{"formula": "In4SeS5", "sg": "Pmmn", "xc": "r2SCAN+rVV10", "cell volume per atom [Å³/atom]": 24.3}
{"formula": "Zr5Ge3", "sg": "P63/mcm", "xc": "r2SCAN+rVV10", "cell volume per atom [Å³/atom]": 19.7}
{"formula": "tetragonal Ag2CdSnTe4", "sg": "I-42m", "xc": "DFT-HSE06", "computed VBM–CBM gap [eV]": 0.59}
{"formula": "monoclinic In4Te3S2", "sg": "C2/m", "xc": "Eliashberg theory (on r2SCAN's linear response, with PBEsol's spin-orbit correction)", "r2SCAN λ⟨ω²⟩ with spin-orbit correction where applied [meV²]": 85, "ω_log (r2SCAN, with any SOC correction) [meV]": 9.7}
{"formula": "Cu4HfTe4", "sg": "P-43m", "xc": "DFT-r2SCAN", "enthalpy of formation [eV per atom]": -0.34}
{"formula": "rhombohedral HgGa4As4S", "sg": "R3m", "xc": "DFT-HSE06", "lattice contribution to the thermal conductivity at 300 K, maximum over all directions (Boltzmann transport, HSE06) [W/(m K)]": 9.13}
{"formula": "InGa3O6", "sg": "R3", "xc": "DFT-r2SCAN", "computed VBM–CBM gap [eV]": 2.91, "experiment": "In0.5Ga1.5O3 (alloy, monoclinic beta-Ga2O3 type (dominant), C2/m): band gap = 4.55 eV (film)"}
{"formula": "hexagonal Ba3MgIr2O9", "sg": "P6_3/mmc", "xc": "r2SCAN, with independent particles", "film extinction coefficient at 248 nm": 0.24, "refractive index n of the film at 248 nm": 2.34}
{"formula": "cubic SrPtSi(100) surface", "sg": "P2_13", "xc": "DFT-r2SCAN", "work function [eV]": 3.30}
{"formula": "orthorhombic Ta4NbB6(101) surface", "sg": "Cmmm", "xc": "DFT-r2SCAN", "surface energy [J m⁻²]": 3.10}
{"formula": "tetragonal Sr2NbO4", "sg": "I4/mmm", "xc": "DFT-r2SCAN", "crystal density [g/cc]": 5.40, "energy relative to competing phases [meV atom⁻¹]": 28, "crystal binding energy relative to isolated atoms [eV per atom]": 6.10, "total DOS at the Fermi energy [per eV per atom]": 0.24}
{"formula": "tetragonal BeCdSi2P4", "sg": "I-4", "xc": "strained cells' levels (r2SCAN, without spin-orbit coupling)", "valence-band deformation potential [eV]": 2.4}
{"formula": "O3-NaCrO2", "sg": "R-3m", "xc": "r2SCAN+U with the gap of HSE06, with independent particles", "film extinction coefficient at 193 nm": 0.24, "refractive index n of the film at 193 nm": 2.55}
{"formula": "orthorhombic potassium metaarsenate", "sg": "P2_12_12_1", "case": "temperature: 300", "xc": "Boltzmann equation in PET-MAD, on a structure that the potential relaxed and DFT didn't", "mean ratio of phonon linewidth to phonon frequency at 300 K from the Boltzmann equation with MLIP force constants [%]": 35.36}
{"formula": "orthorhombic LaAsTe", "sg": "Pnma", "xc": "r2SCAN+D4", "crystal density [g/cc]": 6.62, "energy relative to competing phases [meV atom⁻¹]": -52}
{"formula": "hexagonal Y5Si3H(0001) surface", "sg": "P6_3/mcm", "xc": "DFT-r2SCAN", "work function [eV]": 2.63}
{"formula": "CdSi2O5", "sg": "Pbam", "xc": "DFT-r2SCAN", "magnetization M [μB per atom]": 0.00}
{"formula": "1T-TiSe2", "sg": "P-3m1", "xc": "DFT-PBEsol", "ω_log [meV]": 15.1, "London penetration depth λ_L in the clean limit [nm]": 85, "intrinsic coherence length ξ_0 [nm]": 330, "superconducting gap variation over the Fermi surface [%]": 113, "twice the first moment of the Eliashberg function α²F(ω) [meV²]": 161}
{"formula": "chalcopyrite MgSnAs2", "sg": "I-42d", "xc": "G₀W₀@r2SCAN, with spin-orbit coupling where it matters, averaged at 300 K, over all directions", "average electron effective mass (G0W0) [m₀]": 0.101}
{"formula": "Ga4SnSb2Se", "sg": "I-42m", "xc": "DFT-r2SCAN", "clamped-ion dielectric permittivity ε(∞)": 15.45}
{"formula": "tetragonal Sc2BiSe", "sg": "I4_1/amd", "xc": "DFT-r2SCAN", "⟨ε_2^inter⟩ (λ = 800–2500 nm)": 8.9, "average C_abs/V of a small sphere in water (λ = 700–1350 nm) [μm² per μm³]": 10.4, "average C_abs/V of a small sphere in water (λ = 400–700 nm) [μm² per μm³]": 14.1}
{"formula": "BaTeO3", "sg": "P21/m", "xc": "DFT-HSE06", "clamped-ion dielectric permittivity ε(∞)": 3.45, "wavenumber of the lowest optical phonon at the Γ point [cm-1]": 45, "maximum zone-center phonon frequency with LO-TO splitting [cm-1]": 783}
{"formula": "tetragonal Li2VF6", "sg": "P4_2/mnm", "xc": "DFT-HSE06", "computed VBM–CBM gap [eV]": 3.45}
{"formula": "Th2Zn17-type Y2Fe17", "xc": "DFT-r2SCAN", "magnetization M [μB per atom]": 2.26, "experiment": "saturation moment per atom = 1.737 μB (10 K, neutron powder diffraction)"}